Simulation summary

Calculations on AlZnGaO$_{4}$ (No. 160) with PBEsol yield a lowest optical phonon at the zone centre (negative if imaginary) of 101.3 cm⁻¹.
Experimentally, InSb (zinc blende, F-43m) has a highest zone-centre phonon of 180 cm⁻¹ (Raman spectroscopy). Calculations on wurtzite indium antimonide with MACE-MPA-0 (machine-learned potential) (remark: without LO-TO splitting) yield a highest zone-center phonon of 173 cm-1.
Calculations on Zn$_{3}$Mg$_{3}$TeS$_{2}$Se$_{3}$ (No. 157) with PBE yield an elastic Debye temperature of 258.9 K.
With PET-MAD-S 1.6 (machine-learned potential), we obtain for GaIn$_{2}$S$_{3}$ (No. 71) a volume of 21.2 Å³/atom.
With RPBE, we obtain for CsCl-type ruthenium monosilicide (No. 221) a volume of 12.8 Å³/atom.
With LDA, we obtain for Cr$_{2}$As (No. 129) (+2% biaxial strain in the (001) plane, other dimensions held) a magnetic moment of 0.00 μB/atom.
With r2SCAN, we obtain for ordered Cd$_{0.5}$Hg$_{0.5}$Te (No. 156) (-1% uniaxial strain along [11-20]) (remark: without LO-TO splitting) a highest zone-center phonon of 141 cm-1.
With PBEsol, we obtain for wurtzite beryllium telluride a volume of 22.1 Å³/atom.
With PBEsol, we obtain for ordered Zr$_{0.5}$Hf$_{0.5}$Si (No. 59) a density of 7.756 g/cm³, a mean distance to the nearest neighbour of 2.705 Å, a lattice constant a of 3.871 Å, a lattice constant b of 7.546 Å, a lattice constant c of 4.778 Å and a mean distance from the Hf site to its 10 nearest neighbours of 2.881 Å.
Measurements on KIO3 (P1) find a volume of 17.76 Å³/atom (diffraction). With PBEsol+D3(BJ), we obtain for rhombohedral potassium iodate (started as R3m) a volume of 16.2 Å³/atom.
With LDA, we obtain for Re2MoO9 (P4/mmm) a density of states within about 0.4 eV of the Fermi level of 0.164 states/eV per atom.
With LDA, we obtain for Na$_{6}$NP (No. 187) a theoretical band gap of 0.00 eV.